DFT results

According to r2SCAN meta-GGA, Ca6BiO8 (space group Fm-3m, #225) has a formation energy from the elements of -2.78 eV per atom.
At the GW (G₀W₀@r2SCAN) level, geikielite (magnesium titanate) (space group R-3, #148) shows a computed energy band gap of 5.92 eV. As measured, MgTiO3 (R-3) has a band gap of 3.7 eV (geikielite).
According to r2SCAN meta-GGA, RbScO2 (space group P6_3/mmc, #194) has a mean atomic volume of 14.6 A^3/atom. Experiment gives RbScO2 (P63/mmc) a volume of 14.63 Å³/atom (diffraction).
According to HSE06 hybrid DFT, Y3AlO6 (space group R-3, #148) has a formation energy from the elements of -3.54 eV per atom.
At the GGA-PBEsol level, YHf2Ru3 (space group P4/mmm, #123) shows a mean atomic volume of 17.3 A^3/atom.
At the Boltzmann equation in r2SCAN level, ZnAl2GeN4 (space group I-42m) shows a coherence fraction κC/(κP + κC) at 300 K from r2SCAN BTE calculations of 0.00 %, a lattice thermal conductivity anisotropy ratio κ_max/κ_min at 300 K (BTE, r2SCAN) of 1.11, a lattice thermal conductivity along the least conductive direction at 300 K (BTE, r2SCAN) of 73.56 W m-1 K-1, a mode-averaged phonon linewidth normalized by frequency at 300 K with the r2SCAN meta-GGA of 0.4 % and a mean κ_lat at T = 300 K obtained by solving the phonon Boltzmann equation with r2SCAN force constants of 79.04 W m-1 K-1.
According to HSE06 hybrid DFT, Mg2ZnTe3 (space group Cc) has a computed energy band gap of 2.87 eV.
At the G0W0 with spin-orbit coupling level, SrTiN2 (space group P4/nmm) shows a computed energy band gap of 2.05 eV. As measured, it has a band gap of 1.63 eV (polycrystal, optical absorption edge).
At the the bands' velocities (r2SCAN, with PBEsol's spin-orbit correction) level, SrSn4 (space group Cmcm) shows a r2SCAN plasma frequency of 4.98 eV.
According to ensemble Monte Carlo (on r2SCAN's valleys corrected by HSE06), LuScN2 (space group R-3m, #166) (remark: with imaginary phonons left out, still rising where the simulation ends) has a maximum electron drift velocity of 2.85 10⁷ cm/s.
At the HSE06 hybrid DFT level, FeSb2O6 (space group P42/mnm) shows a formation energy from the elements of -1.49 eV per atom.
At the r2SCAN+rVV10 level, Zn2TeS (space group I-42d) shows a formation energy from the elements of -0.72 eV per atom.
According to r2SCAN meta-GGA, NaGa4 (space group I4/mmm, #139) has a computed energy band gap of 0.00 eV.
According to r2SCAN meta-GGA, La4Zn2O (space group I4/mmm) has a ratio of the two largest principal plasma energies (smaller/larger) of 0.98, a total solar absorptance of a smooth, flat surface of 42 %, a visible light transmittance of a film 200 nm thick of 0.00 %, a localized surface plasmon resonance quality factor −ε1/ε2 at 555 nm of 0.36, a power reflection coefficient at 555 nm of 61 % and an absolute reflectance anisotropy between polarizations at 555 nm of 1 points.
According to r2SCAN meta-GGA, Zr3TiN4 (space group R-3m) has a root mean square Fermi velocity of 7.66 10⁵ m/s, an a-axis plasma energy ħω_p of 6.71 eV, an unscreened plasma frequency along b of 6.71 eV and a plasma frequency along the c axis of 6.94 eV.
According to r2SCAN meta-GGA, Ag3Zn2SbO6 (space group R-3c, #167) has a computed energy band gap of 0.84 eV.
At the r2SCAN meta-GGA level, Nb3AlC2 (space group P63/mmc) shows a ratio of the two largest principal plasma energies (smaller/larger) of 1, a total solar absorptance of a smooth, flat surface of 44 %, a visible light transmittance of a film 10 nm thick of 17 %, a localized surface plasmon resonance quality factor −ε1/ε2 at 633 nm of 0.00, a power reflection coefficient at 633 nm of 62 % and an absolute reflectance anisotropy between polarizations at 633 nm of 9 points.
At the r2SCAN meta-GGA level, TiSnSb (space group Fddd, #70) (remark: with spin-orbit coupling) shows an energy relative to the most stable decomposition products of 51 meV per atom.
At the r2SCAN meta-GGA level, La3AlC3 (space group Pnma, #62) shows a visible light transmittance of a film 10 nm thick of 29 %, a localized surface plasmon resonance quality factor −ε1/ε2 at 633 nm of 0.00, a power reflection coefficient at 633 nm of 44 %, an absolute reflectance anisotropy between polarizations at 633 nm of 4 points, a ⟨ε2^inter⟩ (λ = 800–2500 nm) of 8.3 and a volume-normalized absorption cross-section of a small spherical particle in water, averaged over λ = 700–1350 nm of 2.76 μm² per μm³.
According to r2SCAN meta-GGA, the (103) surface of Th5GeAs4 (space group Immm) has a surface energy γ of 1.12 J m-2.
According to r2SCAN, with independent particles, HgTl2In (space group Cmmm, #65) has a k_film(193 nm) of 1.52, a refractive index n of the film at 193 nm of 0.46 and a layer thickness d (OD = 3, λ = 193 nm) of 78 nm.
At the r2SCAN meta-GGA level, Ag4Mn3O8 (space group R32) shows a magnetic moment per atom of 0.60 Bohr magnetons per atom.
At the r2SCAN meta-GGA level, Ra4OF6 (space group P4_2/nmc, #137) shows a computed energy band gap of 3.16 eV.
At the r2SCAN meta-GGA level, PtSi2 (space group Pnnm, #58) shows a ratio of the two largest principal plasma energies (smaller/larger) of 0.69, a total solar absorptance of a smooth, flat surface of 55 %, a visible light transmittance of a film 10 nm thick of 34 %, a localized surface plasmon resonance quality factor −ε1/ε2 at 633 nm of 0.00, a power reflection coefficient at 633 nm of 36 % and an absolute reflectance anisotropy between polarizations at 633 nm of 7 points.
According to Boltzmann equation in r2SCAN, lead tetraborate (space group Pmn2_1, #31) has a coherence fraction κC/(κP + κC) at 300 K from r2SCAN BTE calculations of 5.25 %, a lattice thermal conductivity anisotropy ratio κ_max/κ_min at 300 K (BTE, r2SCAN) of 1.65, a lattice thermal conductivity along the least conductive direction at 300 K (BTE, r2SCAN) of 6.41 W m-1 K-1, a mean fractional phonon linewidth at T = 300 K from r²SCAN Boltzmann transport calculations of 0.89 % and a r2SCAN direction-averaged lattice thermal conductivity κL at 300 K of 8.98 W m-1 K-1.
At the r2SCAN meta-GGA level, Sb8Te9 (space group R-3m, #166) shows a bulk modulus of 24 GPa.
According to Boltzmann equation in r2SCAN, BaCaFeN2 (space group C2/m) (remark: without scattering by spins) has a lattice thermal conductivity anisotropy ratio κ_max/κ_min at 300 K (BTE, r2SCAN) of 1.57, a lattice thermal conductivity along the least conductive direction at 300 K (BTE, r2SCAN) of 4.79 W m-1 K-1 and a r2SCAN direction-averaged lattice thermal conductivity κL at 300 K of 6.21 W m-1 K-1.
At the r2SCAN+rVV10, from the Fermi surface level, Zr4AsTe5 (space group C2/m, #12) shows a direction-averaged plasma frequency of 2.33 eV.
According to HSE06, on the structure from r2SCAN, of the electrons alone, at long wavelengths, Ba2Cu(AsO4)2 (space group C2/m, #12) has a refractive index anisotropy (Δn) of 0.069 and a refractive index of 1.677.
At the r2SCAN meta-GGA level, BaMg6Zn2 (space group P2/m, #10) shows a ratio of the two largest principal plasma energies (smaller/larger) of 0.76, a total solar absorptance of a smooth, flat surface of 25 %, a localized surface plasmon resonance quality factor −ε1/ε2 at 1064 nm of 0.86, a power reflection coefficient at 1064 nm of 78 % and an absolute reflectance anisotropy between polarizations at 1064 nm of 9 points.
According to r2SCAN+U, Cs3MoF6 (space group Fm-3m, #225) (remark: the magnetic order is undecided) has a magnetic moment per atom of 0.30 Bohr magnetons per atom.
At the HSE06 hybrid DFT level, ordered ZnSnAs0.5P1.5 (space group C2, #5) shows a computed smallest direct band-gap energy Eg,dir of 1.40 eV, a D_calc of 4.75 g/cc and an energy relative to the most stable decomposition products of 3 meV per atom.